First-principles data

With HSE12s, we obtain for the LaFe2Si (11-20) surface (R3m, rhombohedral) (7.8 Å thick film) a net magnetic moment of 1.29 μB per atom.

With r2SCAN meta-GGA, we obtain for the (001) surface of V2Pd5 (C2/c) (7.0 Å film) (remark: doubtful) a work function of 4.40 eV.

With r2SCAN+rVV10, we obtain for a Nb-on-W substitution in WMo2VTe8 (P-6m2, hexagonal) (1/4 substitution) a lattice constant a of 3.565 Å, a lattice constant c of 28.18 Å, a mean distance from the doped site to its 6 nearest neighbours of 2.778 Å and a change in volume per atom of 0.299 %.

Calculations on a 2D sheet of MgMn2O8 (P-3m1, trigonal) (3 layers thick) with DFT-LDA yield an ionization potential of 8.66 eV.

With DFT-LDA, we obtain for the AgGaOS (001) surface (P2_1/c, monoclinic) (11.6 Å thick film) a calculated band gap of 1.46 eV.

Calculations on CsNaPH (P3m1, trigonal) with AFQMC yield a cohesive energy of 2.375 eV/atom.

Calculations on BaSrCu2O4 (P-1, triclinic) with DFT (PBEsol) yield a mean distance from Ba to its 7 nearest neighbours of 2.703 Å.

Calculations on the (010) surface of CdZn4Se2Te3 (Cm) (4.2 Å film) with HSE06 hybrid DFT yield a calculated band gap of 3.12 eV.

Calculations on Au3InBiSb (Amm2) with r2SCAN meta-GGA yield a volume of 24.0 Å³ per atom.

Calculations on TlPb5Sn2S4Se4 (P1, triclinic) (close dopant pair) with PET-OMat-S (machine-learned potential) yield an interaction energy of the pair (negative for attraction) of 0.257 eV.

With PET-MAD-S 1.6 (machine-learned potential), we obtain for a substitutional Pb dopant in Al (aluminum) (I4/mmm, tetragonal) (1/36 substitution) a substitution energy of 1.47 eV.

With HISS, we obtain for the VRh2Pt (100) surface (Ama2, orthorhombic) (4.3 Å thick film) a work function of 5.25 eV.

In experiments on Cu2HgSnS4 (I-42m), the band gap is 0.9 eV (powder, diffuse reflectance). Calculations on Cu2HgSnS4 (Pmn2_1, orthorhombic) with N12 (remark: doubtful: the gap is so narrow that the bands may be crossed or inverted) yield a calculated smallest direct gap of 0.041 eV.

With DFT (PBEsol), we obtain for the SrAu2ZnSn (100) surface (I-4m2, tetragonal) (8.8 Å thick film) a density of states within about 0.2 eV of the Fermi level of 0.458 states/eV per atom.

Calculations on a Zn-on-Al substitution in B2 cobalt aluminide (Pm-3m, cubic) (1/16 substitution) with optB88-vdW (remark: doubtful: it includes the strain energy of another functional's geometry) yield a substitution energy of 1.08 eV.

With SCAN, we obtain for MgScRhPt (P-42m, tetragonal) a calculated band gap of 0.00 eV.

Calculations on a 2D sheet of CdAt2 (P-3m1, trigonal) (2 layers thick) with HSE06+D3 yield a calculated band gap of 2.53 eV.

Calculations on Ti3SeO8 (P1, triclinic) with HSE06 hybrid DFT yield a calculated widest gap near the Fermi level of 4.021 eV and a calculated gap between filled and empty levels of 4.021 eV.

With r2SCAN+rVV10, we obtain for the (11-20) surface of NiAgCu5 (R3m) (5.2 Å film) a density of states within about 0.2 eV of the Fermi level of 0.444 states/eV per atom, a spin polarisation near the Fermi level of -21.57 % and a largest spin moment on one atom of 0.749 μB.

Calculations on a neutral Ta-on-W antisite in Ta2WRu9 (P4/mmm) (48-atom cell, from the pure elements) with r2SCAN meta-GGA yield a formation energy of -0.72 eV.

Calculations on a (001) thin film of Au5Cu4 (around 7 angstroms thick, outermost gold swapped out for silver) with DFT (PBEsol) yield a density of states within about 0.2 eV of the Fermi level of 0.265 states/eV per atom.

Calculations on a neutral Ba antisite on the Mg site in BaMg2InGa (I4mm, tetragonal) (25-atom supercell) with MS-PBEl yield a density of states within about 0.4 eV of the Fermi level of 0.517 states/eV per atom.

With HSE06 hybrid DFT, we obtain for a (010)-oriented surface of Al2O3 (alumina) (C2/c, monoclinic) (11.5 Å thick film) an ionization potential of 8.21 eV.

In the lab, Ca (Fm-3m) shows a work function of 2.76 eV (mean of literature values). With r2SCAN meta-GGA, we obtain for the hcp calcium (0001) surface (P6_3/mmc, hexagonal) (9.6 Å thick film) a work function of 3.09 eV.